First-principles data

Within SevenNet-0 (machine-learned potential), Nb substituting for U in UNi2Ge2 (I4/mmm) (1 in 6) is found to have an energy of substitution of 0.77 eV.
Sr4CrMoO8 (Cmmm) was studied in AM05 (remark: doubtful: it includes the strain energy of another functional's geometry), where its ΔE_mix vs. I4/mmm Sr2MoO4 and I4/mmm Sr2CrO4 equals -42.75 meV atom⁻¹.
Within r2SCAN meta-GGA, PtAgO2 (C2/m) is found to have a unit-cell edge length a of 10.63 angstrom, a length of lattice vector b of 3.081 angstrom and a lattice parameter c of 6.453 angstrom.
Ba4LaO5 (I4) was studied in SOGGA, where its theoretical electronic band gap equals 0.00 eV.
A neutral Tl interstitial in TlNiGaF6 (P312) (27-atom cell) was studied in AM05, where its cell spin magnetic moment equals 5 μ_B and its largest local spin magnetic moment μ_spin equals 1.490 μ_B.
Within vdW-DF-cx, Ti2VSi2Ge (Cmmm) is found to have an average DOS within approximately ±0.2 eV of the Fermi level of 0.623 states/eV per atom.
P substituting for As (site 1 of 2) in In5N2As3 (Imm2) (1 in 9) was studied in r2SCAN meta-GGA, where its average DOS within approximately ±0.4 eV of the Fermi level equals 0.037 states/eV per atom.
Neutral antisite Se on the Ga sublattice (next to 1 Ga, 1 S and 2 Se) in a sheet of Ga2SeS (32-atom cell) was studied in DFT (PBEsol) (remark: doubtful), where its electron affinity equals 5.14 eV.
W4CoCuAl10 (Pmmm) was studied in PBEsol+DMFT, where its maximum PM-phase persistent d-shell moment equals 1.342 μ_B and its highest instantaneous on-site magnetic moment of the d electrons equals 1.735 μ_B.
Within DFT (PBEsol), the (100) surface of SrAuGa2Sn (Imm2) (8.7 Å film) is found to have a γ_surf of 0.80 J/m^2.
Within DFT (PBEsol), C replacing N in Li3N (P6/mmm) (1 in 8) is found to have a cell spin magnetic moment of 0.977 μ_B and a largest local spin magnetic moment μ_spin of 0.400 μ_B.
Within HSE06 hybrid DFT, a (110) film of CdSnSb2 (about 14 Å thick, with P for the outermost Sb) is found to have an electron affinity of 4.25 eV.
Within r2SCAN meta-GGA, neutral antisite Cu on the Zr sublattice in ZrCu4Zn (F-43m) (24-atom cell) is found to have an average DOS within approximately ±0.4 eV of the Fermi level of 0.434 states/eV per atom.
A (10-10)-oriented surface of MnCu4In (P6_3mc) (8.4 Å film) was studied in PET-OMat-S (machine-learned potential), where its γ_surf equals 1.22 J/m^2.
Within HSE06 hybrid DFT, Na4H4Cl5F3 (Cm) is found to have an E_f of -1.63 eV/atom.
Within DFT (PBEsol), HfAu5 (Cmmm) is found to have a mean atomic volume of 17.6 Å^3/atom.
A (110)-oriented surface of Al2GeTe (I-42d) (10.5 Å film) was studied in MS-PBEl, where its electron affinity equals 4.27 eV.
Within DFT (PBEsol), Cd replacing Ca in antiperovskite Ca3TlN (1 in 24) (remark: doubtful) is found to have an energy of substitution of 1.29 eV.
A neutral As monovacancy (site 3 of 3) in Al7P2As3Sb2 (R3m) (56-atom cell) was studied in r2SCAN meta-GGA (remark: doubtful: the moment doesn't fit the electron count, so bands are partly filled on this k-mesh), where its cell spin magnetic moment equals 0.701 μ_B and its largest local spin magnetic moment μ_spin equals 0.066 μ_B.
Within DFT (PBEsol), a (10-10)-oriented surface of BaMgAu (P-62m) (14.0 Å film) is found to have a γ_surf of 0.63 J/m^2.
Within HSE06 hybrid DFT, neutral antisite P on the In sublattice in In2Ga2P3As (Amm2) (32-atom cell, from the pure elements) (remark: doubtful: it includes the strain energy of another functional's geometry) is found to have a formation enthalpy of 2.70 eV.
Within DFT (PBEsol), a (110)-oriented surface of SrGeV2O8 (C2/m) (9.2 Å film) is found to have a theoretical lowest direct bandgap of 2.609 eV.
A (010) slab of Ta2NbP (about 14 Å thick (on the ordered crystal's own axes), with V for the outermost Nb) was studied in DFT (PBEsol), where its average DOS within approximately ±0.2 eV of the Fermi level equals 0.768 states/eV per atom.
Within EAM (force field), Au4Ag5 (I4/mmm) is found to have a mean atomic volume of 16.9 Å^3/atom.
Ta2NbTe4 (Pm) was studied in PET-OMat-S (machine-learned potential), where its E_f equals -0.36 eV/atom.
RbAgHgSe2 (C2/m) was studied in DFT (PBEsol), where its mean atomic volume equals 29.1 Å^3/atom.
A (11-20)-oriented surface of BaGa (P6_3/mmc) (14.0 Å film) was studied in HSE06 hybrid DFT (remark: doubtful: it includes the strain energy of another functional's geometry), where its γ_surf equals 0.55 J/m^2.
A (001)-oriented surface of InHBr (C2/m) (13.4 Å film) was studied in TM, where its electron affinity equals 2.89 eV.
A (11-20)-oriented surface of AgCuF6 (R-3) (7.9 Å film) was studied in DFT (PBEsol) (remark: doubtful: the gap is so narrow that the bands may be crossed or inverted), where its theoretical electronic band gap equals 0.14 eV.
Within HSE06 hybrid DFT, Ga replacing Si in ZrCoSi (Pnma) (1 in 8) is found to have an average DOS within approximately ±0.4 eV of the Fermi level of 0.447 states/eV per atom.
Within HSE06 hybrid DFT, a (100)-oriented surface of RbLiSe (P4/nmm) (16.0 Å film) is found to have a theoretical lowest direct bandgap of 3.027 eV.
Within PET-OMAD-S (machine-learned potential), Ag3AuSe2 (I4_132) is found to have an E_f of -0.05 eV/atom. In experiments on Ag3AuSe2 (I4132), the formation enthalpy is -77.17 kJ/mol (powder, 298.15 K, EMF of solid-state galvanic cells).